First-principles data

* ordered Cs₃OBr₀.₅I₀.₅ (#123): PBE calculated smallest direct gap 0.317 eV
* ordered WS₀.₇₅Se₁.₂₅ (#156), (0001) plane strained biaxially by -2%: HSE06@PBE calculated smallest direct gap 2.175 eV
* InSbNi₂O₆ (#146), (0001) plane strained biaxially by -3%: mBJ calculated smallest direct gap 2.131 eV
* GaAlO₃ (#148), (0001) plane strained biaxially by -0.8%: mBJ calculated smallest direct gap 5.979 eV; vs experiment: GaAlO3 (alloy, R-3c): band gap 6.45 eV (film, XPS energy-loss onset)
* ZnI₂ (#137): rVV10 calculated smallest direct gap 1.939 eV; vs experiment: ZnI2 (I41/acd): band gap 4.75 eV
* ordered Zn₀.₅Hg₀.₅S (#115), +1.5% [100] uniaxial strain: GLLB-SC calculated smallest direct gap 1.443 eV
* 2H-CuAlO₂ (#194): PBEsol calculated smallest direct gap 2.457 eV
* ordered ZnS₀.₅Se₀.₅ (#156): HSE06@PBE calculated smallest direct gap 2.335 eV
* ordered Ge₀.₁Si₀.₉ (#160): LDA calculated smallest direct gap 1.366 eV
* Mg₂SO (#123), +1% equibiaxial strain in (001), other strain components zero: TASK calculated smallest direct gap 5.658 eV
* YGa₂N₃ (#11): HSE06 calculated smallest direct gap 2.178 eV
* GeSSe, 2D sheet: HSE06 calculated smallest direct gap 1.403 eV